Calculated properties

Cd3SSe2 [P-3m1, No. 164], In_Cd (next to 6 Se), 1 in every 12 substituted
functional: PBE+D3(BJ)
density of electronic states g(E) within roughly 0.4 eV on either side of the Fermi level: 0.080 states/eV per atom

Hf3ZrC3N [R3m, No. 160], P_C (site 3 of 3), 1 in every 12 substituted
functional: SevenNet-0 (machine-learned potential)
energy of substitution: 0.51 eV

YSc2N3 [Immm]
functional: PBEsol
cell parameter a: 3.247 angstrom
b lattice parameter: 4.625 angstrom
cell length c: 9.766 angstrom

MoCrSi2 [P21], (001) surface, 4.7 Å film
functional: LDA
calculated bandgap energy: 0.00 eV

Zr3Ga2 (100) surface [P4/mbm, No. 127], 7.3 Å thick film
functional: PBEsol
mean NN distance: 2.715 angstrom
slab thickness between the outermost nuclei: 5.804 angstrom
shortest interatomic distance d_min: 2.611 angstrom

HfO2, atomically thin sheet
functional: HSE06
ionization potential: 9.03 eV

TeSe2 [C2, No. 5]
functional: PBE+D3(BJ)
remark: doubtful: it relaxed to a cell whose proportions differ from the given one's by over 8%
average volume per atom: 26.4 Å^3/atom

MoFeP (010) surface [Pnma, No. 62], 3.6 Å thick film
functional: PBEsol
remark: doubtful
density of electronic states g(E) within roughly 0.2 eV on either side of the Fermi level: 1.034 states/eV per atom

Ge3N4, (0001) film, about 8 Å thick, with As for the outermost N
functional: PBE
mean NN distance: 1.847 angstrom
vertical distance between the top and bottom atoms: 9.023 angstrom
distance from a substituted site to the nearest host atom in the film: 2.489 angstrom

TaSbNbAsO10 [Amm2, No. 38]
functional: MACE-MPA-0 (machine-learned potential)
average volume per atom: 16.5 Å^3/atom

Mn2P [P-62m]
functional: LDA
density of electronic states g(E) within roughly 0.4 eV on either side of the Fermi level: 1.017 states/eV per atom
electron spin polarization in an energy window around E_F: 18.01 %
maximum local spin moment: 2.474 μ_B
measured: ordered moment 0.02 μB (hexagonal, for Mn, 4.2 K, Mn I site)

Ge2InSbSe5 [P3m1, No. 156], Pb_Sb, 1 in every 4 substituted
functional: rev-vdW-DF2
remark: doubtful
energy of substitution: -0.78 eV

SnGePCl [Pmn2_1, No. 31]
functional: PBE+D2
hole conductivity effective mass (directional harmonic mean): 0.453 m_e

Si4Ge3C [P-43m, No. 215]
functional: PBEsol
ρ_calc: 3.965 g/cm3
mean NN distance: 2.143 angstrom
cell parameter a: 5.233 angstrom
average bond length from Ge to its 4 closest atoms: 2.364 angstrom
average bond length from C to its 4 closest atoms: 2.010 angstrom

ordered Si0.5Ge0.5O2 [P6_3, No. 173]
functional: r2SCAN+rVV10
remark: doubtful: it includes the strain energy of another functional's geometry
formation energy referenced to the P6322 phases of SiO2 and GeO2: 13.02 meV atom⁻¹

HfSn3O8 [Cmmm, No. 65]
functional: PBE
calculated maximum gap around the Fermi energy: 1.615 eV
calculated gap between the highest occupied and lowest unoccupied levels: 1.615 eV

Ag2S [Cmcm], (010) surface, 14.8 Å film
functional: PBE+D3(BJ)
ionization potential: 5.45 eV

Ge2Si4C [Cm, No. 8]
functional: LDA
density of electronic states g(E) within roughly 0.4 eV on either side of the Fermi level: 0.072 states/eV per atom

Li2TaPO6 [R3, No. 146], Va_O[0] (next to 1 P), 40-atom supercell, referenced to the pure elements
functional: PBEsol
formation energy: 5.38 eV

B2 NiMn (110) surface [Pm-3m, No. 221], 10.1 Å thick film
functional: PBEsol
mean NN distance: 2.441 angstrom
slab thickness between the outermost nuclei: 8.220 angstrom
shortest interatomic distance d_min: 2.372 angstrom

HfWN2 [P-6m2]
functional: r2SCAN
density of electronic states g(E) within roughly 0.2 eV on either side of the Fermi level: 0.112 states/eV per atom

ordered HfSnS1.5Se2.5 [Pm, No. 6], Te_Se (site 2 of 5), 1 in every 10 substituted
functional: HSE06
calculated gap between the highest occupied and lowest unoccupied levels: 0.091 eV

InGaSe2 [P-3m1], sheet, 3 layers
functional: HSE06@PBE
remark: doubtful
electron affinity (EA): 4.42 eV

ordered Mo0.5W0.5O3 [P4mm, No. 99]
functional: r2SCAN
maximum phonon frequency at Γ (simulation cell): 1032 cm-1

Pb5Sb [R32], (10-10) surface, 3.4 Å film
functional: LDA
remark: doubtful
density of electronic states g(E) within roughly 0.2 eV on either side of the Fermi level: 0.504 states/eV per atom

ordered MgS0.5Se0.5 (11-20) surface [R3m, No. 160], 4.1 Å thick film
functional: r2SCAN
remark: doubtful: it includes the strain energy of another functional's geometry
γ_surf: 0.50 J m-2

ordered Ga0.6Al0.4P0.8As0.2 [R3m, No. 160]
functional: r2SCAN+D3(BJ)-ATM
hole conductivity effective mass (directional harmonic mean): 0.253 m_e

ordered Cd0.125Zn0.875S [P3m1, No. 156], P_S (site 3 of 8), P doping level: 12.5%
functional: r2SCAN
cell parameter a: 3.820 angstrom
cell length c: 25.65 angstrom
average distance from the dopant site to its 4 nearest neighbors: 2.380 angstrom
per-atom volume change ΔV/V_0: 0.082 %

WAlN2 [Cm, No. 8]
functional: PBE
average volume per atom: 9.6 Å^3/atom

WSe2, sheet
functional: HSE06
electron affinity (EA): 3.23 eV

L12 Fe3Ni (111) surface, 6.0 Å thick film
functional: PBEsol
γ_surf: 2.50 J m-2

orthorhombic CrVO4 [Cmcm]
functional: PBE
average volume per atom: 11.8 Å^3/atom
measured: volume 11.38 Å³/atom (diffraction)